Crystal	Space group	Functional	Result	measured
potassium molybdate(VI) (K2MoO4)	Fddd	DFT-PBEsol	atomic volume 19.2 A^3/atom	K2MoO4 (C2/m): volume = 18.21 Å³/atom (diffraction)
Hg2AsCl2	C2/m	DFT-HSE06	theoretical electronic band gap 2.26 eV	-